Calculated properties

According to r2SCAN meta-GGA, PtSe in P4_2/mmc, no. 131 has a lattice thermal conductivity in its best direction at 300 K by the Boltzmann equation in r2SCAN of 39.62 W/(m K).
At the r2SCAN+rVV10 level, Si2Se in P2_12_12, no. 18 (temperature: 300) shows a lattice thermal conductivity in its best direction at 300 K by the Boltzmann equation in r2SCAN of 21.71 W/(m K), a mean lattice thermal conductivity with one isotope of each element at 300 K by the Boltzmann equation in r2SCAN of 12.79 W/(m K), a share of the heat-carrying phonons' scattering that is by four-phonon collisions at 300 K by the Boltzmann equation in r2SCAN of 9.6 %, a free path beyond which half of the heat is carried at 300 K by the Boltzmann equation in r2SCAN of 26.6 nm, a lattice thermal conductivity along a at 300 K by the Boltzmann equation in r2SCAN of 12.36 W/(m K) and a lattice thermal conductivity along b at 300 K by the Boltzmann equation in r2SCAN of 21.71 W/(m K).
At the r2SCAN+rVV10 level, tetragonal TlInTe2 in I4/mcm, no. 140 shows a lattice thermal conductivity in its best direction at 300 K by the Boltzmann equation in r2SCAN of 1.00 W/(m K).
According to r2SCAN+rVV10, Zn2SiSe4 in I-42m, no. 121 has a lattice thermal conductivity in its best direction at 300 K by the Boltzmann equation in r2SCAN of 10.01 W/(m K).
According to r2SCAN meta-GGA, alpha-Si3N4 has a lattice thermal conductivity in its best direction at 300 K by the Boltzmann equation in r2SCAN of 183.27 W/(m K).
According to r2SCAN+rVV10, CaZnTeS in R3m has a lattice thermal conductivity in its best direction at 300 K by the Boltzmann equation in r2SCAN of 3.96 W/(m K).
At the r2SCAN+rVV10 level, Te4O9 in R-3 shows a lattice thermal conductivity in its best direction at 300 K by the Boltzmann equation in r2SCAN of 3.67 W/(m K).
At the r2SCAN meta-GGA level, ordered Hf0.875Zr0.125O2 in P1, no. 1 shows a lattice thermal conductivity in its best direction at 300 K by the Boltzmann equation in r2SCAN of 10.06 W/(m K).
At the r2SCAN meta-GGA level, Mg3Se2S in Cc, no. 9 shows a lattice thermal conductivity in its best direction at 300 K by the Boltzmann equation in r2SCAN of 14.11 W/(m K).
At the r2SCAN meta-GGA level, Rb6MgCl8 in Fm-3m shows a lattice thermal conductivity in its best direction at 300 K by the Boltzmann equation in r2SCAN of 0.90 W/(m K) and a rise in the lattice thermal conductivity in r2SCAN at 300 K with one isotope of each element of 0.52 %.
At the r2SCAN meta-GGA level, defect chalcopyrite CdGa2S4 in I-4, no. 82 (temperature: 300) shows a lattice thermal conductivity in its best direction at 300 K by the Boltzmann equation in r2SCAN of 7.61 W/(m K), a mean lattice thermal conductivity with one isotope of each element at 300 K by the Boltzmann equation in r2SCAN of 7.66 W/(m K), a share of the heat-carrying phonons' scattering that is by four-phonon collisions at 300 K by the Boltzmann equation in r2SCAN of 11.3 %, a free path beyond which half of the heat is carried at 300 K by the Boltzmann equation in r2SCAN of 131.0 nm, a lattice thermal conductivity along a at 300 K by the Boltzmann equation in r2SCAN of 7.39 W/(m K) and a lattice thermal conductivity along b at 300 K by the Boltzmann equation in r2SCAN of 7.39 W/(m K).
At the r2SCAN+rVV10 level, InSe in P63mc (temperature: 300) shows a lattice thermal conductivity in its best direction at 300 K by the Boltzmann equation in r2SCAN of 11.28 W/(m K), a mean lattice thermal conductivity with one isotope of each element at 300 K by the Boltzmann equation in r2SCAN of 8.04 W/(m K), a share of the heat-carrying phonons' scattering that is by four-phonon collisions at 300 K by the Boltzmann equation in r2SCAN of 16.3 %, a free path beyond which half of the heat is carried at 300 K by the Boltzmann equation in r2SCAN of 81.2 nm, a lattice thermal conductivity along a at 300 K by the Boltzmann equation in r2SCAN of 11.28 W/(m K) and a lattice thermal conductivity along b at 300 K by the Boltzmann equation in r2SCAN of 11.28 W/(m K). Experimentally, InSe (R3m) has a thermal conductivity of 8.5 W/(m K) (in the basal plane, 295 K, beam-offset time-domain thermoreflectance).
According to r2SCAN meta-GGA, La6WO12 in R-3 has a lattice thermal conductivity in its best direction at 300 K by the Boltzmann equation in r2SCAN of 3.99 W/(m K).
At the r2SCAN+rVV10 level, ordered Cd0.75Zn0.25S in P-43m, no. 215 shows a lattice thermal conductivity in its best direction at 300 K by the Boltzmann equation in r2SCAN of 9.38 W/(m K).
According to r2SCAN meta-GGA, BaSi2O5 in Pnma, no. 62 has a lattice thermal conductivity in its best direction at 300 K by the Boltzmann equation in r2SCAN of 2.95 W/(m K).
According to r2SCAN meta-GGA, Ga2SiS in I-42d, no. 122 has a lattice thermal conductivity in its best direction at 300 K by the Boltzmann equation in r2SCAN of 13.41 W/(m K).
According to r2SCAN+rVV10, K2ZnSe2 in Ibam, no. 72 has a lattice thermal conductivity in its best direction at 300 K by the Boltzmann equation in r2SCAN of 1.94 W/(m K).
At the r2SCAN meta-GGA level, CuMg2InSe4 in Cm, no. 8 shows a lattice thermal conductivity in its best direction at 300 K by the Boltzmann equation in r2SCAN of 4.42 W/(m K).
According to r2SCAN meta-GGA, BaTeO4 in P2_1/c, no. 14 has a lattice thermal conductivity in its best direction at 300 K by the Boltzmann equation in r2SCAN of 2.68 W/(m K).
According to r2SCAN meta-GGA, Bi3InTa4O16 in P2, no. 3 (temperature: 300) has a lattice thermal conductivity in its best direction at 300 K by the Boltzmann equation in r2SCAN of 2.53 W/(m K), a mean lattice thermal conductivity with one isotope of each element at 300 K by the Boltzmann equation in r2SCAN of 1.99 W/(m K), a share of the heat-carrying phonons' scattering that is by four-phonon collisions at 300 K by the Boltzmann equation in r2SCAN of 8.7 %, a free path beyond which half of the heat is carried at 300 K by the Boltzmann equation in r2SCAN of 10.3 nm, a lattice thermal conductivity along a at 300 K by the Boltzmann equation in r2SCAN of 1.71 W/(m K) and a lattice thermal conductivity along b at 300 K by the Boltzmann equation in r2SCAN of 1.77 W/(m K).
At the r2SCAN+rVV10 level, PrZnSbO in P4/nmm shows a lattice thermal conductivity in its best direction at 300 K by the Boltzmann equation in r2SCAN of 4.73 W/(m K) and a rise in the lattice thermal conductivity in r2SCAN with dispersion forces at 300 K with one isotope of each element of 0.51 %.
According to r2SCAN meta-GGA, AgIn5Te8 in P-42m, no. 111 has a lattice thermal conductivity in its best direction at 300 K by the Boltzmann equation in r2SCAN of 2.27 W/(m K).
At the r2SCAN+rVV10 level, ordered GaSb0.5As0.5 in I-42d, no. 122 shows a lattice thermal conductivity in its best direction at 300 K by the Boltzmann equation in r2SCAN of 22.67 W/(m K).
At the r2SCAN+rVV10 level, half-Heusler TiPtGe in F-43m, no. 216 shows a lattice thermal conductivity in its best direction at 300 K by the Boltzmann equation in r2SCAN of 28.87 W/(m K).
According to r2SCAN+rVV10, BaIn2Sb4 in Pnma has a lattice thermal conductivity in its best direction at 300 K by the Boltzmann equation in r2SCAN of 1.60 W/(m K) and a rise in the lattice thermal conductivity in r2SCAN with dispersion forces at 300 K with one isotope of each element of 0.53 %.
At the r2SCAN+rVV10 level, CaBi2O4 in C2/m, no. 12 shows a lattice thermal conductivity in its best direction at 300 K by the Boltzmann equation in r2SCAN of 6.35 W/(m K).
At the r2SCAN meta-GGA level, AgCdGaTe3 in C222_1, no. 20 (temperature: 300) shows a lattice thermal conductivity in its best direction at 300 K by the Boltzmann equation in r2SCAN of 2.01 W/(m K), a mean lattice thermal conductivity with one isotope of each element at 300 K by the Boltzmann equation in r2SCAN of 1.80 W/(m K), a share of the heat-carrying phonons' scattering that is by four-phonon collisions at 300 K by the Boltzmann equation in r2SCAN of 20.9 %, a free path beyond which half of the heat is carried at 300 K by the Boltzmann equation in r2SCAN of 91.7 nm, a lattice thermal conductivity along a at 300 K by the Boltzmann equation in r2SCAN of 1.55 W/(m K) and a lattice thermal conductivity along b at 300 K by the Boltzmann equation in r2SCAN of 1.82 W/(m K).
According to r2SCAN meta-GGA, AgCuZnGeTe4 in I-4, no. 82 (temperature: 300) has a lattice thermal conductivity in its best direction at 300 K by the Boltzmann equation in r2SCAN of 3.78 W/(m K), a mean lattice thermal conductivity with one isotope of each element at 300 K by the Boltzmann equation in r2SCAN of 3.72 W/(m K), a share of the heat-carrying phonons' scattering that is by four-phonon collisions at 300 K by the Boltzmann equation in r2SCAN of 18.5 %, a free path beyond which half of the heat is carried at 300 K by the Boltzmann equation in r2SCAN of 101.3 nm, a lattice thermal conductivity along a at 300 K by the Boltzmann equation in r2SCAN of 3.78 W/(m K) and a lattice thermal conductivity along b at 300 K by the Boltzmann equation in r2SCAN of 3.78 W/(m K).
At the r2SCAN meta-GGA level, La3NS3 in Pnma shows a lattice thermal conductivity in its best direction at 300 K by the Boltzmann equation in r2SCAN of 3.61 W/(m K).
At the r2SCAN meta-GGA level, Sr2GaTaO6 in I4/m, no. 87 shows a lattice thermal conductivity in its best direction at 300 K by the Boltzmann equation in r2SCAN of 5.02 W/(m K) and a rise in the lattice thermal conductivity in r2SCAN at 300 K with one isotope of each element of 0.2 %.
According to r2SCAN meta-GGA, SrCa2CdO4 in R-3m (temperature: 300) has a lattice thermal conductivity in its best direction at 300 K by the Boltzmann equation in r2SCAN of 7.72 W/(m K), a mean lattice thermal conductivity with one isotope of each element at 300 K by the Boltzmann equation in r2SCAN of 6.89 W/(m K), a share of the heat-carrying phonons' scattering that is by four-phonon collisions in r2SCAN at 300 K of 10.1 %, a free path beyond which half of the heat is carried at 300 K by the Boltzmann equation in r2SCAN of 17.8 nm, a lattice thermal conductivity along a at 300 K by the Boltzmann equation in r2SCAN of 7.72 W/(m K) and a lattice thermal conductivity along b at 300 K by the Boltzmann equation in r2SCAN of 7.72 W/(m K).
At the r2SCAN+rVV10 level, CuBe2AlTe4 in I-42m shows a lattice thermal conductivity in its best direction at 300 K by the Boltzmann equation in r2SCAN of 19.58 W/(m K).